Calculated properties

- Y-doped zinc-blende Al0.67Sc0.33N (16.7% of cations replaced), relaxed lattice parameters and positions (zero stress), one Al24Sc16Y8N48 SQS, no configurational averaging: GGA-PBEsol (remark: not checked against measurements) lattice constant a 4.670 Å
- polar Pca2₁ Hf0.5Zr0.5O2 containing Mg on 3.12% of cation sites together with compensating O-site vacancies on 1.56% of O sites, (111) film, equibiaxial strain +1%, one SQS realization, cell contents Zr16Hf15MgO63: r2SCAN meta-GGA (remark: not checked against measurements) lattice constant a 5.284 Å, b-axis lattice parameter 5.075 Å, lattice constant c 5.102 Å
- O-doped wurtzite AlN with O on 6.25% of anion sites and charge-compensating vacancies on 2.08% of cation sites, (0001)-oriented film, +2% biaxial strain, Al47N45O3 supercell: GGA-PBEsol (remark: not checked against measurements) lattice constant a 3.176 Å, lattice constant c 4.905 Å
- ZB AlN containing hafnium dopants on 12.5% of cation sites and compensating cation vacancies at a site fraction of 4.17%, relaxed lattice parameters and positions (zero stress), one Al40Hf6N48 SQS, no configurational averaging: DFT-LDA (remark: not checked against measurements) lattice constant a 4.399 Å
- polar Pca2₁ ZrO2 containing Lu on 12.5% of cation sites together with compensating O-site vacancies on 3.12% of O sites, relaxed lattice parameters and positions (zero stress), one Zr28Lu4O62 SQS, no configurational averaging: GGA-PBEsol (remark: not checked against measurements) lattice constant a 5.243 Å, b-axis lattice parameter 5.086 Å, lattice constant c 5.111 Å
- polar o-phase (Pca21) ZrO2 containing uncompensated O vacancies at a site concentration of 1.56%, (111)-oriented film, +2% biaxial strain, Zr32O63 supercell: r2SCAN+rVV10 (remark: not checked against measurements) lattice constant a 5.315 Å, b-axis lattice parameter 5.105 Å, lattice constant c 5.109 Å
- Ba2Cd3Bi4 (space group Cmce), axes a < c < b: r2SCAN meta-GGA (remark: without dispersion, so weakly bound layers or chains may lie too far apart) a 7.023 Å, unit-cell parameter b 17.609 Å, lattice parameter c 9.391 Å
- wurtzite Al0.67Sc0.33N doped with 16.7% La on the cation sites, (0001) film, equibiaxial strain +2%, one SQS realization, cell contents Al24Sc16La8N48: GGA-PBEsol (remark: not checked against measurements) lattice constant a 3.488 Å, lattice constant c 4.997 Å
- planar-constrained hexagonal h-AlN with 4.17% of the cations replaced by B, lattice-matched in plane to wurtzite (0001), biaxially strained by +1%, one SQS supercell (Al46B2N48): r2SCAN+rVV10 (remark: not checked against measurements) lattice constant a 3.113 Å, lattice constant c 4.419 Å
- polar Pca2₁ HfO2 containing Bi on 12.5% of cation sites together with compensating O-site vacancies on 3.12% of O sites, relaxed lattice parameters and positions (zero stress), one Hf28Bi4O62 SQS, no configurational averaging: DFT-LDA (remark: not checked against measurements) lattice constant a 5.257 Å, b-axis lattice parameter 5.032 Å, lattice constant c 5.055 Å
- wurtzite GaN doped with 16.7% Sc on the cation sites, (0001) film, equibiaxial strain -2%, one SQS realization, cell contents Ga40Sc8N48: r2SCAN+rVV10 (remark: not checked against measurements) lattice constant a 3.170 Å, lattice constant c 5.272 Å
- polar Pca2₁ ZrO2 containing Mg on 3.12% of cation sites together with compensating O-site vacancies on 1.56% of O sites, (001) film, equibiaxial strain +1%, one SQS realization, cell contents Zr31MgO63: r2SCAN meta-GGA (remark: not checked against measurements) lattice constant a 5.330 Å, b-axis lattice parameter 5.121 Å, lattice constant c 5.079 Å
- AlN (space group No. 186), wurtzite, under a constant hydrostatic tensile stress of 2 GPa: RPBE a 3.157 Å, lattice parameter c 5.065 Å
- wurtzite AlN doped with 16.7% Sc on the cation sites, (0001) film, equibiaxial strain -3%, one SQS realization, cell contents Al40Sc8N48: GGA-PBEsol (remark: not checked against measurements) lattice constant a 3.092 Å, lattice constant c 5.127 Å
- calcium and silicon co-doped AlN, hexagonal BN-like polymorph with planarity enforced, 8.33% and 8.33% of cation sites respectively, lattice-matched in plane to wurtzite (0001), biaxially strained by +1%, one SQS supercell (Al40Ca4Si4N48): r2SCAN+rVV10 (remark: not checked against measurements) lattice constant a 3.172 Å, lattice constant c 4.412 Å
- random bcc W0.25Mo0.75 alloy: r2SCAN meta-GGA lattice constant a 3.154 Å, average Mo-Mo bond length 2.731 Å, average Mo-W bond length 2.732 Å, average W-W bond length 2.737 Å
- polar orthorhombic (Pca21) ZrO2 with Ti on 6.25% of the cation sites, (111) film at -2% biaxial strain, one quasi-random Zr30Ti2O64 cell: GGA-PBEsol (remark: not checked against measurements) lattice constant a 5.200 Å, b-axis lattice parameter 4.993 Å, lattice constant c 5.021 Å
- B2ReTi2 (space group No. 127): r2SCAN meta-GGA a 5.926 Å, lattice parameter c 3.167 Å; vs measured: a = 5.898, c = 3.189 Å (diffraction)
- rutile cell of 8 TiO2 formula units with 2 Ti replaced with Y and 1 O atom removed, stress-free Imm2 phase, lowest-energy configuration sampled, parent rutile axes ordered a ≤ b: DFT-LDA (remark: not checked against measurements) a 4.704 Å, unit cell parameter b 4.704 Å, lattice parameter c 3.105 Å, volume per f.u. 34.18 Å3, maximum angular distortion of the unit cell from 90° 5.9 °
- vacancy-compensated Be-doped wurtzite AlN (Be on 6.25% of cation sites, vacancies on 2.08% of N sites), relaxed lattice parameters and positions (zero stress), one Al45Be3N47 SQS, no configurational averaging: DFT-LDA (remark: not checked against measurements) lattice constant a 3.085 Å, lattice constant c 4.920 Å
- HfO2 (Pca2₁) doped with Ti at 6.25% of the cation sublattice, (001) film, equibiaxial strain -2%, one SQS realization, cell contents Hf30Ti2O64: r2SCAN+rVV10 (remark: not checked against measurements) lattice constant a 5.118 Å, b-axis lattice parameter 4.899 Å, lattice constant c 5.094 Å
- charge-compensated Gd/Si co-doped polar orthorhombic HfO2 (Pca2_1) with Gd on 12.5% and Si on 6.25% of cation sites and vacancies on 3.12% of O sites, relaxed lattice parameters and positions (zero stress), one Hf26Gd4Si2O62 SQS, no configurational averaging: r2SCAN meta-GGA (remark: not checked against measurements; the polar phase is strongly distorted) lattice constant a 5.319 Å, b-axis lattice parameter 5.085 Å, lattice constant c 5.127 Å
- (10-10) 180° domain wall in wurtzite Ga0.833B0.167N, IDB*-type inversion domain wall (zigzag), one random occupation of a 216-site cell: r2SCAN+rVV10 single-domain lattice constant a 3.080 Å, lattice parameter c of a single domain 5.010 Å
- Mg-Zr co-doped wurtzite GaN with 16.7% Mg and 16.7% Zr on the cation sites, relaxed lattice parameters and positions (zero stress), one Ga32Mg8Zr8N48 SQS, no configurational averaging: HSE06 hybrid DFT (remark: not checked against measurements) lattice constant a 3.293 Å, lattice constant c 5.213 Å
- Ruddlesden-Popper Sr2ZrO4, stress-free, space group P42/ncm, the ideal Ruddlesden-Popper cell's axes a ≤ b: r2SCAN+rVV10 a 4.140 Å, unit cell parameter b 4.140 Å, lattice parameter c 12.509 Å, volume per f.u. 107.20 Å3
- Al (space group No. 225), hydrostatic pressure fixed at 4 GPa: r2SCAN meta-GGA a 3.936 Å; vs measured: Al (Fm-3m) at ambient pressure: a = 4.04 Å
- perovskite SrTiO3 supercell of 8 formula units with 1 Ti replaced by In and 1 H added interstitially, lowest-energy config. found, stress = 0, SG P1, pseudocubic a ≤ b ≤ c: r2SCAN+rVV10 (remark: not checked against measurements) a 3.882 Å, unit cell parameter b 3.917 Å, lattice parameter c 4.019 Å, volume per f.u. 61.11 Å3, mean angle subtended at a shared anion by adjacent octahedral cations 167.6 °, maximum angular distortion of the unit cell from 90° 0.1 °
- rutile cell of 16 TiO2 formula units with 1 Ti replaced with Zn and 1 O atom removed, most stable configuration found, cell and ions fully relaxed, Cm symmetry, ideal rutile axes (a ≤ b): DFT-LDA (remark: not checked against measurements) a 4.560 Å, unit cell parameter b 4.560 Å, lattice parameter c 2.926 Å, volume per f.u. 30.43 Å3, maximum angular distortion of the unit cell from 90° 0.9 °
- wurtzite AlN doped with 4.17% Lu on the cation sites, relaxed lattice parameters and positions (zero stress), one Al46Lu2N48 SQS, no configurational averaging: DFT-LDA (remark: not checked against measurements) lattice constant a 3.113 Å, lattice constant c 4.965 Å
- anatase TiO2 supercell of 8 formula units with 1 Ti replaced by Bi and 1 H added interstitially, most stable of the configurations tested, unstressed, P1 space group, axes in the ideal anatase setting with a ≤ b: r2SCAN+rVV10 (remark: not checked against measurements) a 3.757 Å, unit cell parameter b 3.758 Å, lattice parameter c 10.346 Å, volume per f.u. 36.51 Å3, maximum angular distortion of the unit cell from 90° 1.1 °
- rock-salt SnSb (space group Fm-3m): RPBE (remark: without dispersion, so weakly bound layers or chains may lie too far apart) a 6.247 Å; vs measured: a = 6.13 Å (NaCl type)
- wurtzite AlN with La on 16.7% of the cation sites, (0001) film at -1% biaxial strain, one quasi-random Al40La8N48 cell: GGA-PBEsol (remark: not checked against measurements) lattice constant a 3.218 Å, lattice constant c 5.224 Å